{"formula": "SiGe", "sg": "R3m", "xc": "r2SCAN", "remark": "without LO-TO splitting", "maximum zone-center phonon frequency (no LO-TO splitting) [cm-1]": 470, "measured": "Si0.5Ge0.5 (diamond-type random alloy, Fd-3m): highest zone-centre phonon = 490 cm⁻¹ (film, 300 K, Raman scattering)"}
{"formula": "CrB-type RhTh", "xc": "r2SCAN", "a-axis length [Å]": 3.895, "b lattice parameter [Å]": 11.60, "cell parameter along the c axis [Å]": 4.111, "D_calc [g/cm^3]": 11.98, "mean nearest-neighbour (NN) spacing [Å]": 2.863, "measured": "a = 3.866, b = 11.24, c = 4.22 Å (on the paper's own axes)"}
{"formula": "ScBN2", "sg": "P-6m2", "xc": "LDA", "formation energy [eV atom⁻¹]": 0.08}
{"formula": "Al2CuAgSe4", "sg": "I-4", "xc": "SCAN", "remark": "doubtful: it includes the strain energy of another functional's geometry", "formation energy [eV atom⁻¹]": -0.70}
{"formula": "Sn3SSe2", "sg": "I4/mmm", "xc": "PBEsol", "volume per atom [Å³/atom]": 25.5}
{"formula": "In2Pt8Te", "sg": "P4/mmm", "case": "-1.5% isotropic strain within the (001) plane", "xc": "PBEsol", "volume per atom [Å³/atom]": 16.7}
{"formula": "NbN", "sg": "Fm-3m", "xc": "PBEsol", "formation energy [eV atom⁻¹]": -1.20, "measured": "NbN (phase not stated): formation enthalpy = -59 kcal/mol (298 K)"}
{"formula": "Li3CrB2O6", "sg": "P21/c", "xc": "PBE+U", "highest spin moment of any atom [μ_B]": 2.940}
{"formula": "RuLa2LiO6", "sg": "P2_1/c", "case": "-0.75% isotropic strain within the (010) plane", "xc": "PBE+rVV10L", "highest spin moment of any atom [μ_B]": 1.909, "measured": "unstrained RuLa2LiO6 (P21/c): ordered moment = 2.2 μB (powder, for Ru, neutron diffraction)"}
{"formula": "Sn6C5", "sg": "C2/m", "xc": "MACE-MPA-0 (machine-learned potential)", "formation energy [eV atom⁻¹]": 1.13}
{"formula": "Ge2SiN4", "sg": "P2_1/m", "case": "+2% isotropic strain within the (001) plane", "xc": "MACE-MPA-0 (machine-learned potential)", "strain energy per atom [meV atom⁻¹]": 9.810, "mean in-plane stress σ∥ (positive = tensile) [GPa]": 6.368}
{"formula": "Sn6Y3N11", "sg": "P4bm", "xc": "PBE", "hole effective mass (harmonic mean over directions) [m_e]": 1.360}
{"formula": "Sn2InCuO6", "sg": "Pmm2", "case": "uniaxial strain ∥ [001]: +2.4%", "xc": "HSE03", "calculated bandgap [eV]": 0.00}
{"formula": "Co9Mg5Sb7", "sg": "P-6", "xc": "PET-OMat-S (machine-learned potential)", "remark": "without LO-TO splitting", "maximum zone-center phonon frequency (no LO-TO splitting) [cm-1]": 275}
{"formula": "Zn5Hg2CdTe8", "sg": "Pm", "xc": "LDA", "hole effective mass (harmonic mean over directions) [m_e]": 0.119}
{"formula": "CdZnSSe", "sg": "R3m", "xc": "LDA", "calculated bandgap [eV]": 0.57, "measured": "Cd0.5Zn0.5S0.5Se0.5 (wurtzite, P63mc): band gap = 2.43 eV (film, 300 K, optical transmission)"}